First-principles data

[r2SCAN-L] SnPtS3Se (Cm), sheet, 2 layers (remark: doubtful): E_vac − E_VBM = 6.33 eV
[DFT (PBEsol)] CuGaSn2O6 (R3, #146), Bi_Sn center (site 2 of 2), 1/8 substitution: electronic density of states near the Fermi level (within about 0.4 eV) = 0.449 states/eV per atom
[DFT-LDA] PtPbBi6I12 (R-3, #148): calculated widest gap in the density of states around EF = 1.081 eV, calculated HOMO-LUMO energy gap ΔEHL = 1.081 eV
[mBJ] wurtzite-derived BeSiN2, neutral Be_Si center, 32-site supercell: calculated widest gap in the density of states around EF = 4.657 eV, calculated HOMO-LUMO energy gap ΔEHL = 0.000 eV
[PBEsol+D3(BJ)] Ga2AlSb3 (Pmm2, #25), In_Ga center (site 2 of 3), 1/8 substitution (remark: doubtful: it includes the strain energy of another functional's geometry): substitutional energy = 0.24 eV
[r2SCAN+D3(BJ)] GaSI (Pmn21), neutral S vacancy, 36-atom cell, from the pure elements: energy of formation = 3.22 eV
[HSE06 hybrid DFT] RbCuO2 (C2/c, #15): calculated smallest direct gap = 3.298 eV
[HSE06+D3] SbS2 (C2/m, #12), Te_S center (site 1 of 4), doped with 12.5% tellurium: lattice parameter a = 15.27 Å, unit-cell parameter b = 3.957 Å, lattice parameter c = 12.07 Å, average nearest-neighbor distance at the 3-coordinate dopant site = 2.914 Å, relative change in mean atomic volume = 6.097 %
[r2SCAN meta-GGA] Ba3YSb3 (C2/c, #15), neutral V_Sb center (next to 2 Y), 28 atoms per supercell, pure elements as reference: energy of formation = 3.90 eV
[HISS] MnBiS2 (C2/m, #12): magnetic moment = 1.04 μ_B/atom
[r2SCAN meta-GGA] barite-type BaCrO4: cell volume per atom = 15.4 Å3/atom [experiment: volume 15.38 Å³/atom (diffraction)]
[EAM (force field)] Ti8Al (I4/mmm), (001) surface, 7.9 Å film: surface energy γ = 1.32 J/m²
[r2SCAN meta-GGA] BaIrAs2 (Cmcm, #63), (001) surface, 9.0 Å thick layer: calculated energy gap = 0.00 eV
[r2SCAN meta-GGA] Na2SiTeO6 (R3, #146): calculated widest gap in the density of states around EF = 4.118 eV, calculated HOMO-LUMO energy gap ΔEHL = 4.118 eV
[HSE06 hybrid DFT] BaPdSi3 (I4mm, #107), (100) surface, 6.6 Å thick layer: workfunction = 3.60 eV
[PET-OMat-S (machine-learned potential)] orthorhombic perovskite CaVO3, (100) surface, 5.3 Å thick layer: surface energy γ = 0.79 J/m²